Computed values

| Compound | Space group | Case | Theory | Remark | ΔE_f [eV per atom] | experiment |
|---|---|---|---|---|---|---|
| Ga2SeS | P-6m2 | - | PBE+D4 | - | -0.62 | - |
| Ba2PdHgO4 | P4/mmm | - | DFT-PBE | doubtful: it includes the strain energy of another functional's geometry | -1.51 | - |
| trigonal CuAl2Co5 | P3m1 | - | PET-OMat-S (machine-learned potential) | - | -0.07 | - |
| orthorhombic In3P2As | Imm2 | - | PBE+D3(BJ) | doubtful: it includes the strain energy of another functional's geometry | -0.20 | - |
| monoclinic Ni7Pd | C2/m | - | PET-OMat-S (machine-learned potential) | - | 0.02 | - |
| rhombohedral GeSi7C8 | R3m | - | DFT-PBEsol | - | -0.19 | - |
| trigonal SnSi2CGe2 | P3m1 | - | RPBE | doubtful: it includes the strain energy of another functional's geometry | 0.34 | - |
| trigonal W4S3Se5 | P3m1 | P3m1 chemical order, 15% hetero-pairs | DFT (LDA) | doubtful: it includes the strain energy of another functional's geometry | -0.76 | - |
| WGe2 | I4/mmm | - | MACE-MPA-0 (machine-learned potential) | - | 0.04 | - |
| monoclinic Bi2Sb2STe5 | Pm | - | PET-MAD-S 1.6+D3(BJ) (machine-learned potential) | - | -0.23 | - |
| cubic PdS2 | - | - | AM05 | doubtful: it includes the strain energy of another functional's geometry | -0.19 | PdS2 (Pbca): formation enthalpy = -81 kJ/mol (298 K, thermochemical tables) |
| monoclinic GeO2 | C2/c | - | DFT-PBE | - | -1.57 | GeO2 (phase not stated): formation enthalpy = -128.6 kcal/mol (298 K) |
| rhombohedral BiIn3Au2 | R3m | - | PET-OMAD-S (machine-learned potential) | - | -0.17 | - |
| tetragonal MnLiAgS2 | I-4m2 | - | DFT-PBEsol | not the ground state | -0.35 | - |
| Li2Ni3VO8 | P2/c | - | PBE+U | - | -1.57 | - |
| Pb2V2O7 | Fd-3m | - | DFT-PBE | - | -1.80 | Pb2V2O7 (P21/c): formation enthalpy = -509.9 kcal/mol (powder, 298.15 K, from the elements, solution calorimetry) |